First-principles data

We ran PET-OMAD-S (machine-learned potential) on β-Nb2C (remark: without LO-TO splitting) and found that its maximum zone-center phonon frequency (no LO-TO splitting) is 620 cm-1.
When rhombohedral ZnHfO3 (R3c) (ε_[1-100] = +0.75%, uniaxial) is calculated with r2SCAN (remark: without LO-TO splitting), the maximum zone-center phonon frequency (no LO-TO splitting) is 756 cm-1.
We ran PET-OMat-S (machine-learned potential) on tetragonal CaPdPtGa2 (I-4m2) (remark: without LO-TO splitting) and found that its maximum zone-center phonon frequency (no LO-TO splitting) is 223 cm-1.
When In2Al2NP3 (Amm2) is calculated with HSE06 (remark: without LO-TO splitting), the maximum zone-center phonon frequency (no LO-TO splitting) is 591 cm-1.
We ran r2SCAN on cubic ZrPtNi4 (F-43m) (remark: without LO-TO splitting) and found that its maximum zone-center phonon frequency (no LO-TO splitting) is 376 cm-1.
We ran r2SCAN on SrPtO3 (P63mc) (remark: without LO-TO splitting) and found that its maximum zone-center phonon frequency (no LO-TO splitting) is 647 cm-1.
We ran PBEsol on orthorhombic GaAl2NP2 (Imm2) (at p = 3 GPa) (remark: without LO-TO splitting) and found that its maximum zone-center phonon frequency (no LO-TO splitting) is 714 cm-1.
We ran MACE-MPA-0 (machine-learned potential) on KHI2 (I4/mcm) (remark: without LO-TO splitting) and found that its maximum zone-center phonon frequency (no LO-TO splitting) is 770 cm-1.
We ran r2SCAN on rhombohedral Pb3Sn2Se2Te3 (R3m) (remark: without LO-TO splitting) and found that its maximum zone-center phonon frequency (no LO-TO splitting) is 141 cm-1.
We ran PBEsol on chalcopyrite AgInSe2 (remark: without LO-TO splitting) and found that its maximum zone-center phonon frequency (no LO-TO splitting) is 203 cm-1. In the lab, AgInSe2 (I-42d) shows a highest zone-centre phonon of 219 cm⁻¹ (single crystal, polarised far-infrared reflectivity at room temperature).
We ran PBEsol on orthorhombic MgHg2Se2Te (Cmc21) (remark: without LO-TO splitting) and found that its maximum zone-center phonon frequency (no LO-TO splitting) is 275 cm-1.
When orthorhombic Sc3As2Se (Immm) is calculated with MACE-MPA-0 (machine-learned potential) (remark: without LO-TO splitting), the maximum zone-center phonon frequency (no LO-TO splitting) is 231 cm-1.